First-principles data

hexagonal close-packed Y; SCAN; density of states within about 0.2 eV of the Fermi level: 1.874 states/eV per atom; mean Fermi velocity: 2.777 10⁵ m/s
lithium hydride (LiH) (Fm3̄m), -1.6% uniaxial strain along [111]; PBEsol+D3(BJ); energy relative to the unstrained cell: 0.677 meV/atom; uniaxial stress, positive in tension: -1.794 GPa
Mn5Fe3 (I4/mmm); GGA-PBEsol (remark: doubtful); density of states within about 0.2 eV of the Fermi level: 1.504 states/eV per atom
fcc Pt; r2SCAN meta-GGA; bulk modulus: 274 GPa; vs measured: bulk modulus = 275.3 GPa
Bi₂STe₂, free-standing 2D crystal; GGA-PBEsol; mean electron effective mass: 0.10 m_e
copper gallium telluride (CuGaTe₂) (P4/mmm); GGA-PBE; volume: 23 Å³/atom
ilmenite (FeO₃Ti), +3% biaxial strain in the (0001) plane; PET-OMat-S (machine-learned potential); volume: 11 Å³/atom; vs measured: unstrained FeO3Ti (R-3): volume = 10.53 Å³/atom (diffraction)
AuNiSn₂ intermetallic (P6̄m2), -3.6% biaxial strain in the (0001) plane; SCAN; volume: 18 Å³/atom
ζ-Nb₂O₅, -1.5% uniaxial strain along [100]; BLYP; mean electron effective mass: 1.26 m_e; vs measured: unstrained Nb2O5 (phase not stated): electron mass = 3 m_e (density-of-states)
CsLiCoF4 (P4/mmm), at 4.5 GPa; r2SCAN meta-GGA; volume: 15 Å³/atom
CoPt₂Ni intermetallic (R3̄m); EAM (force field) (remark: without LO-TO splitting); highest zone-center phonon frequency: 253 cm-1
magnesium zinc aluminum oxide (MgZnAl₄O₈) (F4̄3m); GGA-PBE (remark: doubtful); hole mass (harmonic mean over directions): 1.070 m_e
Pb₄SSeTe₂ (Pmm2), +1.6% biaxial strain in the (001) plane; GGA-PBE; hole mass (harmonic mean over directions): 0.134 m_e; energy relative to the unstrained cell: 4.052 meV/atom; mean in-plane stress, positive in tension: 1.238 GPa
Li2AuGa (F-43m); r2SCAN meta-GGA; lattice constant a: 6.172 Å; density: 7.927 g/cm³; mean distance to the nearest neighbour: 2.672 Å; shortest distance from Ga to its first shell of neighbours: 2.672 Å; longest distance from Ga to its first shell of neighbours: 2.672 Å; vs measured: a = 6.188 Å
TaRu3 (Pm-3m), +1% uniaxial strain along [110]; DFT-LDA; density of states within about 0.2 eV of the Fermi level: 1.068 states/eV per atom; mean Fermi velocity: 5.014 10⁵ m/s
C₂N₂S₂Sr (C2/c); GGA-PBEsol (remark: doubtful); hole mass (harmonic mean over directions): 1.521 m_e